Simulation summary

formula	space group	case	theory	remark	result	experimental value
double perovskite strontium copper tungstate	-	biaxially strained by +1.5% in the (100) plane	r²SCAN	-	lattice constant c 8.733 Å; density 6.763 g/cm³; mean distance to the nearest neighbour 2.078 Å; shortest distance from Sr to its first shell of neighbours 2.657 Å; longest distance from Sr to its first shell of neighbours 2.745 Å; strain normal to the (100) plane -1.056 %	unstrained Sr2CuWO6 (I4/m): a = 5.429, c = 8.417 Å (powder XRD)
Ba5In	P4/mmm	+2% uniaxial strain along [100]	r²SCAN	-	lattice constant c 17.91 Å; density 3.854 g/cm³; mean distance to the nearest neighbour 4.008 Å; shortest distance from In to its first shell of neighbours 3.664 Å; longest distance from In to its first shell of neighbours 3.664 Å; mean transverse strain -0.513 %	-
Au2InBi	P4/mmm	-2.25% uniaxial strain along [100]	r²SCAN	-	lattice constant c 5.811 Å; density 12.19 g/cm³; mean distance to the nearest neighbour 2.901 Å; shortest distance from Au to its first shell of neighbours 2.901 Å; longest distance from Au to its first shell of neighbours 2.905 Å; mean transverse strain 1.119 %	-
chalcopyrite silver gallium disulfide	-	biaxially strained by +2.4% in the (100) plane	r²SCAN	-	lattice constant c 10.65 Å; density 4.601 g/cm³; mean distance to the nearest neighbour 2.362 Å; shortest distance from S to its first shell of neighbours 2.295 Å; longest distance from S to its first shell of neighbours 2.572 Å; strain normal to the (100) plane -3.221 %	unstrained AgGaS2 (I-42d): a = 5.74, c = 10.26 Å (powder XRD), density = 4.58 g/cm³
rhombohedral CuNiAl12	R-3	-1% uniaxial strain parallel to [11-20]	r²SCAN	-	lattice constant c 13.61 Å; density 3.552 g/cm³; mean distance to the nearest neighbour 2.695 Å; shortest distance from Cu to its first shell of neighbours 2.726 Å; longest distance from Cu to its first shell of neighbours 2.786 Å	-
orthorhombic CS2 (carbon bisulfide)	Cmce	-	HSE06+D3	doubtful: two programs disagree under rVV10	lattice constant c 9.582 Å	a = 6.344, b = 5.524, c = 8.997 Å (single crystal, 143 K, single-crystal X-ray diffraction, on the paper's own axes)
C9H9ClO3	P21	at 1 GPa	r²SCAN+D3(BJ)	doubtful: two programs disagree under rVV10	lattice constant c 10.38 Å	C9H9ClO3 (P21): a = 6.377, b = 6.972, c = 10.514 Å (122 K, on the paper's own axes)
tetragonal In4N2AsSb	P-4m2	+1.5% uniaxial strain parallel to [100]	r²SCAN	-	lattice constant c 11.57 Å; density 6.247 g/cm³; mean distance to the nearest neighbour 2.362 Å; shortest distance from As to its first shell of neighbours 2.576 Å; longest distance from As to its first shell of neighbours 2.579 Å; mean transverse strain -0.606 %	-
rhombohedral PdNi3GeSi3	R3	-1% uniaxial strain parallel to [11-20]	r²SCAN	-	lattice constant c 8.229 Å; density 7.401 g/cm³; mean distance to the nearest neighbour 2.380 Å; shortest distance from Pd to its first shell of neighbours 2.470 Å; longest distance from Pd to its first shell of neighbours 2.903 Å; mean transverse strain 0.402 %	-
tetragonal PdPtSi2	P4mm	-1% uniaxial strain parallel to [100]	r²SCAN	-	lattice constant c 4.957 Å; density 10.36 g/cm³; mean distance to the nearest neighbour 2.434 Å; shortest distance from Si to its first shell of neighbours 2.430 Å; longest distance from Si to its first shell of neighbours 2.542 Å; mean transverse strain 0.369 %	-
rhombohedral In3GaTeSe3	R3m	-0.8% uniaxial strain parallel to [11-20]	HSE06+D3	-	lattice constant c 51.68 Å; density 5.363 g/cm³; mean distance to the nearest neighbour 2.646 Å; shortest distance from Se to its first shell of neighbours 2.540 Å; longest distance from Se to its first shell of neighbours 2.642 Å; mean transverse strain 0.239 %	-
rhombohedral In3Ga4P4As3	R3m	-	HSE06	doubtful: the cell may not be fully relaxed	lattice constant c 69.87 Å; shortest distance from Ga to its first shell of neighbours 2.363 Å; longest distance from Ga to its first shell of neighbours 2.477 Å	-
tetragonal PtPd2Cu9	P4/mmm	-3% uniaxial strain parallel to [100]	r²SCAN	-	lattice constant c 11.19 Å; density 10.92 g/cm³; mean distance to the nearest neighbour 2.580 Å; shortest distance from Pd to its first shell of neighbours 2.579 Å; longest distance from Pd to its first shell of neighbours 2.638 Å; mean transverse strain 1.334 %	-
LaLiCu2Ni2	P-3m1	-1% biaxial strain in the (10-10) plane	r²SCAN	-	lattice constant c 6.574 Å; density 6.946 g/cm³; mean distance to the nearest neighbour 2.502 Å; shortest distance from La to its first shell of neighbours 2.962 Å; longest distance from La to its first shell of neighbours 3.307 Å; strain normal to the (10-10) plane 1.113 %	-
Y4Zn4AlPb	P4/m	-0.8% biaxial strain in the (100) plane	r²SCAN	-	lattice constant c 4.453 Å; density 6.384 g/cm³; mean distance to the nearest neighbour 2.750 Å; shortest distance from Zn to its first shell of neighbours 2.479 Å; longest distance from Zn to its first shell of neighbours 3.159 Å; strain normal to the (100) plane 0.502 %	-
Ti4AlN3 MAX phase	-	biaxially strained by +2% in the (10-10) plane	r²SCAN	-	lattice constant c 23.86 Å; density 4.666 g/cm³; mean distance to the nearest neighbour 2.184 Å; shortest distance from N to its first shell of neighbours 2.063 Å; longest distance from N to its first shell of neighbours 2.159 Å; strain normal to the (10-10) plane -1.014 %	unstrained Ti4AlN3 (413 MAX phase, P63/mmc): density = 4.7 g/cm³; unstrained Ti4AlN3 (P63/mmc): a = 2.99, c = 23.37 Å
rhombohedral Al4ZrTi2O12	R-3	-3% uniaxial strain parallel to [11-20]	r²SCAN	-	lattice constant c 27.21 Å; density 4.407 g/cm³; mean distance to the nearest neighbour 1.858 Å; shortest distance from Zr to its first shell of neighbours 2.100 Å; longest distance from Zr to its first shell of neighbours 2.111 Å; mean transverse strain 0.943 %	-
trigonal CaB2F8	P-3m1	biaxially strained by +1.6% in the (0001) plane	rev-vdW-DF2	doubtful	lattice constant c 4.824 Å; strain normal to the (0001) plane -2.614 %	-
rhombohedral Mg2Zn3SSe4	R3m	biaxially strained by -3% in the (10-10) plane	r²SCAN	-	lattice constant c 48.28 Å; density 4.357 g/cm³; mean distance to the nearest neighbour 2.416 Å; shortest distance from Zn to its first shell of neighbours 2.303 Å; longest distance from Zn to its first shell of neighbours 2.464 Å; strain normal to the (10-10) plane 2.753 %	-
SrGaSiH	P3m1	-1.2% biaxial strain in the (10-10) plane	HSE06	-	lattice constant c 4.924 Å; density 4.200 g/cm³; strain normal to the (10-10) plane 0.512 %	unstrained SrGaSiH (P3m1): a = 4.188, c = 5.003 Å (diffraction)
tetragonal Sr2Ir4CuSb3	P-4m2	-	r²SCAN	doubtful	lattice constant c 10.97 Å	-
tetragonal Li2MnCl4	I-4	-	HSE06	doubtful: two programs disagree under PBEsol	lattice constant c 11.15 Å	-
hexagonal Mg12Zn2In3Ga	P-6	biaxially strained by +1% in the (10-10) plane	r²SCAN	-	lattice constant c 6.809 Å; density 3.642 g/cm³; mean distance to the nearest neighbour 2.873 Å; shortest distance from In to its first shell of neighbours 2.912 Å; longest distance from In to its first shell of neighbours 3.405 Å; strain normal to the (10-10) plane -0.770 %	-
D1a WNi4	-	biaxially strained by +1.5% in the (110) plane	r²SCAN	-	lattice constant c 3.571 Å; density 12.04 g/cm³; mean distance to the nearest neighbour 2.508 Å; shortest distance from W to its first shell of neighbours 2.519 Å; longest distance from W to its first shell of neighbours 2.565 Å; strain normal to the (110) plane -1.552 %	unstrained WNi4 (β, D1a MoNi4-type, I4/m): a = 5.73, c = 3.533 Å
orthorhombic CO2 (carbon dioxide)	Pnma	-	r²SCAN+D3(BJ)	-	lattice constant c 3.649 Å; density 1.738 g/cm³; mean distance to the nearest neighbour 1.160 Å	CO2 (solid, Pa-3): density = 1.565 g/cm³ (193 K)
tetragonal V5RuGe2	P-4m2	-1.6% uniaxial strain parallel to [100]	r²SCAN	-	lattice constant c 4.773 Å; density 7.961 g/cm³; mean distance to the nearest neighbour 2.407 Å; shortest distance from Ge to its first shell of neighbours 2.590 Å; longest distance from Ge to its first shell of neighbours 2.700 Å; mean transverse strain 0.389 %	-
rhombohedral Mg4Zn3O7	R3m	biaxially strained by -1.5% in the (11-20) plane	r²SCAN	-	lattice constant c 50.49 Å; density 5.183 g/cm³; mean distance to the nearest neighbour 2.077 Å; shortest distance from O to its first shell of neighbours 2.064 Å; longest distance from O to its first shell of neighbours 2.136 Å; strain normal to the (11-20) plane 0.960 %	-
tetragonal FeCo5Ga2	I4/mmm	+2% uniaxial strain parallel to [100]	PBEsol	-	lattice constant c 11.17 Å; density 8.941 g/cm³; mean distance to the nearest neighbour 2.428 Å; shortest distance from Co to its first shell of neighbours 2.415 Å; longest distance from Co to its first shell of neighbours 2.888 Å; mean transverse strain -0.610 %	-
trigonal TiMoTaO6	P-31c	-1.5% uniaxial strain parallel to [11-20]	r²SCAN	-	lattice constant c 8.960 Å; density 6.915 g/cm³; mean distance to the nearest neighbour 1.985 Å; shortest distance from Ta to its first shell of neighbours 1.981 Å; longest distance from Ta to its first shell of neighbours 1.991 Å; mean transverse strain 0.563 %	-
tetragonal Pu2Rh2In	P4/mbm	+2.4% uniaxial strain parallel to [100]	PBEsol	-	lattice constant c 3.632 Å; density 13.26 g/cm³; mean distance to the nearest neighbour 2.782 Å; shortest distance from Pu to its first shell of neighbours 2.759 Å; longest distance from Pu to its first shell of neighbours 2.958 Å; mean transverse strain -0.927 %	-
trigonal WMo2O8	P-3m1	biaxially strained by +2% in the (001) plane	rev-vdW-DF2	-	lattice constant c 5.853 Å; density 4.915 g/cm³; mean distance to the nearest neighbour 1.803 Å; shortest distance from W to its first shell of neighbours 1.953 Å; longest distance from W to its first shell of neighbours 1.953 Å; strain normal to the (001) plane -4.465 %	-
rhombohedral Ti2CoCuAl4	R-3m	biaxially strained by -0.5% in the (11-20) plane	r²SCAN	-	lattice constant c 20.62 Å; density 4.837 g/cm³; mean distance to the nearest neighbour 2.504 Å; shortest distance from Cu to its first shell of neighbours 2.690 Å; longest distance from Cu to its first shell of neighbours 2.913 Å; strain normal to the (11-20) plane 0.709 %	-